Simulation summary

monoclinic Ge4Sb3Br3 [P21/m] by rev-vdW-DF2 → a 10.31 Å, b-axis lattice constant 4.063 Å, unit-cell parameter c 14.07 Å, D_calc 5.107 g/cc, average nearest-neighbour interatomic distance 2.674 Å, angle β between the conventional lattice vectors a and c 98.70 degrees
VSi6C7 [R3m] by DFT-PBE → a 3.105 Å, unit-cell parameter c 53.85 Å
CoRhF5 [C2/c] by PBE+U → a 8.450 Å, b-axis lattice constant 6.432 Å, unit-cell parameter c 7.455 Å, angle β between the conventional lattice vectors a and c 114.2 degrees
paraelectric NbLiO3 [R-3c] by DFT-PBE → a 5.223 Å, unit-cell parameter c 13.79 Å, D_calc 4.520 g/cc, average nearest-neighbour interatomic distance 1.989 Å, shortest interatomic distance involving Nb 1.996 Å; vs observed: a = 5.138, c = 13.499 Å (diffraction); NbLiO3 (trigonal 3m, R3c): density = 4.64 g/cm³ (single crystal)
Li2PdO2 [Immm] by DFT-PBE → a 3.026 Å, b-axis lattice constant 3.791 Å, unit-cell parameter c 9.265 Å, D_calc 4.758 g/cc, average nearest-neighbour interatomic distance 1.969 Å; vs observed: a = 2.975, b = 3.74, c = 9.354 Å (diffraction, on the paper's own axes), density = 4.85 g/cm³ (Li2CuO2 type, single crystal, X-ray density, single-crystal X-ray diffraction)
hexagonal MoReSe4 (molybdenum rhenium selenide) [P-6m2] by PBE+D3(BJ) → a 3.266 Å, unit-cell parameter c 12.63 Å, D_calc 8.513 g/cc, average nearest-neighbour interatomic distance 2.527 Å
orthorhombic AlB7P8 [Pmm2], at 2 GPa by r2SCAN+D3(BJ) → a 3.257 Å, b-axis lattice constant 13.72 Å, unit-cell parameter c 5.733 Å, D_calc 2.271 g/cc, average nearest-neighbour interatomic distance 1.873 Å, smallest first-neighbour distance of boron 1.724 Å
cubic NbO2 (niobium oxide) [Fm-3m], at 6 GPa by DFT-r2SCAN → a 4.938 Å, D_calc 6.889 g/cc, average nearest-neighbour interatomic distance 2.138 Å, shortest interatomic distance involving Nb 2.138 Å; vs observed: NbO2 (tetragonal, I41/a) at ambient pressure: density = 5.9 g/cm³ (theoretical density)
tetragonal GeBi2Te4 [I-4m2] by DFT-PBEsol → a 6.138 Å, unit-cell parameter c 12.05 Å, D_calc 7.320 g/cc, average nearest-neighbour interatomic distance 3.003 Å; vs observed: GeBi2Te4 (trigonal, R-3m): density = 7.512 g/cm³ (X-ray density)
MoNi [P4/mmm], +0.8% biaxial strain in the (001) plane by DFT-r2SCAN → a 2.644 Å, unit-cell parameter c 3.725 Å, D_calc 9.863 g/cc, average nearest-neighbour interatomic distance 2.639 Å, smallest first-neighbour distance of nickel 2.639 Å, longest Ni bond length in the first coordination shell 2.644 Å
L10 ZnNi [P4/mmm], -1% uniaxial strain along [110] by DFT-PBE → a 2.700 Å, unit-cell parameter c 3.313 Å, D_calc 8.533 g/cc, average nearest-neighbour interatomic distance 2.521 Å, smallest first-neighbour distance of zinc 2.521 Å, longest Zn bond length in the first coordination shell 2.700 Å; vs observed: unstrained ZnNi (L1_0, P4/mmm): a = 3.87 Å (face-centred tetragonal cell)
orthorhombic ordered CaMg1.75Zn0.25 [Amm2], +2% biaxial strain in the (001) plane by DFT-PBEsol → a 9.903 Å, b-axis lattice constant 6.280 Å, unit-cell parameter c 10.45 Å, D_calc 2.022 g/cc, average nearest-neighbour interatomic distance 3.146 Å, smallest first-neighbour distance of zinc 2.944 Å
orthorhombic InGaAlSb3 (indium gallium aluminum antimonide) [Imm2], -2% biaxial strain in the (100) plane by DFT-PBEsol → a 4.498 Å, b-axis lattice constant 4.353 Å, unit-cell parameter c 18.32 Å, D_calc 5.340 g/cc, average nearest-neighbour interatomic distance 2.661 Å, smallest first-neighbour distance of aluminum 2.638 Å
orthorhombic Ni2Pt4Ge2Si [Amm2], -3% biaxial strain in the (001) plane by DFT-PBEsol → a 3.404 Å, b-axis lattice constant 10.76 Å, unit-cell parameter c 6.686 Å, D_calc 14.52 g/cc, average nearest-neighbour interatomic distance 2.381 Å, smallest first-neighbour distance of silicon 2.387 Å
tetragonal HfO2, +1% biaxial strain in the (001) plane by DFT-PBE → a 3.625 Å, unit-cell parameter c 5.209 Å, D_calc 10.21 g/cc, average nearest-neighbour interatomic distance 2.073 Å, smallest first-neighbour distance of oxygen 2.073 Å, longest O bond length in the first coordination shell 2.073 Å; vs observed: unstrained HfO2 (tetragonal, P42/nmc): density = 10 g/cm³ (high-temperature form)
Na2KS3 [Amm2], +1.5% uniaxial strain along [100] by DFT-PBE → a 5.727 Å, b-axis lattice constant 13.66 Å, unit-cell parameter c 7.991 Å, D_calc 1.926 g/cc, average nearest-neighbour interatomic distance 2.563 Å, smallest first-neighbour distance of sulfur 2.140 Å
cubic Cs2HgBiF6 (cesium mercury bismuth fluoride) [Fm-3m] by DFT-PBEsol → a 9.568 Å, D_calc 5.986 g/cc, average nearest-neighbour interatomic distance 2.500 Å, smallest first-neighbour distance of cesium 3.386 Å, longest Cs bond length in the first coordination shell 3.386 Å
zinc-blende CdTe [F-43m] by DFT-PBE → a 6.619 Å, D_calc 5.496 g/cc, average nearest-neighbour interatomic distance 2.866 Å, smallest first-neighbour distance of cadmium 2.866 Å, longest Cd bond length in the first coordination shell 2.866 Å; vs observed: a = 6.477 Å (cubic), density = 5.85 g/cm³ (cubic)
CsSnI2Br [P4/mmm], +0.8% biaxial strain in the (001) plane by DFT (LDA) → a 6.120 Å, unit-cell parameter c 5.629 Å, D_calc 4.609 g/cc, average nearest-neighbour interatomic distance 3.181 Å, smallest first-neighbour distance of bromine 2.814 Å, longest Br bond length in the first coordination shell 2.814 Å
ZrTiGe2 [Amm2], +1% biaxial strain in the (001) plane by DFT (LDA) → a 7.508 Å, b-axis lattice constant 3.816 Å, unit-cell parameter c 4.678 Å, D_calc 7.045 g/cc, average nearest-neighbour interatomic distance 2.644 Å, smallest first-neighbour distance of zirconium 2.755 Å
orthorhombic Co-Ag compound Co3Ag [Pmmm] by DFT-PBEsol → a 2.598 Å, b-axis lattice constant 3.462 Å, unit-cell parameter c 5.367 Å, D_calc 9.796 g/cc, average nearest-neighbour interatomic distance 2.401 Å, smallest first-neighbour distance of silver 2.598 Å
rhombohedral PbSiSb2 [R3m] by PBE+D3(BJ) → a 4.126 Å, unit-cell parameter c 28.03 Å, D_calc 5.771 g/cc, average nearest-neighbour interatomic distance 2.688 Å
PbSnSSe [P2/m] by DFT-PBEsol → a 7.254 Å, b-axis lattice constant 4.188 Å, unit-cell parameter c 7.263 Å, D_calc 6.976 g/cc, average nearest-neighbour interatomic distance 2.945 Å
orthorhombic ordered In0.5Ga0.5Te0.5Se0.5 [Ima2] by DFT-r2SCAN → a 6.521 Å, b-axis lattice constant 8.401 Å, unit-cell parameter c 8.361 Å, D_calc 5.672 g/cc, average nearest-neighbour interatomic distance 2.694 Å, smallest first-neighbour distance of indium 3.260 Å
CrPt2Si3 [Pmc21] by DFT-PBE → a 3.438 Å, b-axis lattice constant 9.047 Å, unit-cell parameter c 5.447 Å
tetragonal Sn2CO2 [I-4m2] by DFT-PBEsol → a 3.484 Å, unit-cell parameter c 11.72 Å, D_calc 6.571 g/cc, average nearest-neighbour interatomic distance 2.034 Å, smallest first-neighbour distance of oxygen 2.006 Å, longest O bond length in the first coordination shell 2.006 Å
orthorhombic Cu6STe5 [Pmm2], +0.5% biaxial strain in the (001) plane by PBE+D3(BJ) → a 3.283 Å, b-axis lattice constant 3.930 Å, unit-cell parameter c 19.05 Å, D_calc 7.101 g/cc, average nearest-neighbour interatomic distance 2.513 Å, smallest first-neighbour distance of copper 2.267 Å
cubic RuSrO3 by DFT-r2SCAN → a 3.947 Å, D_calc 6.394 g/cc, average nearest-neighbour interatomic distance 2.137 Å; vs observed: RuSrO3 (orthorhombic, Pnma): density = 6.484 g/cm³
rhombohedral Pb2SnTiO6 (lead tin titanium oxide) [R3m] by DFT-PBE → a 5.742 Å, unit-cell parameter c 14.20 Å, D_calc 8.316 g/cc, average nearest-neighbour interatomic distance 2.088 Å, smallest first-neighbour distance of oxygen 1.919 Å, longest O bond length in the first coordination shell 2.145 Å
tetragonal Hf2N (hafnium nitride) [P42/mnm], at 4 GPa by DFT-r2SCAN → a 5.280 Å, unit-cell parameter c 3.222 Å, D_calc 13.71 g/cc, average nearest-neighbour interatomic distance 2.205 Å
tetragonal Cu-In-Bi compound CuIn2Bi2 [I4mm] by PBE+D3(BJ) → a 3.293 Å, unit-cell parameter c 22.75 Å, D_calc 9.574 g/cc, average nearest-neighbour interatomic distance 3.048 Å
WGeSi [I4mm], -1.2% uniaxial strain along [110] by DFT-PBE → a 3.269 Å, unit-cell parameter c 8.103 Å, D_calc 10.92 g/cc, average nearest-neighbour interatomic distance 2.637 Å, smallest first-neighbour distance of germanium 2.655 Å, longest Ge bond length in the first coordination shell 2.714 Å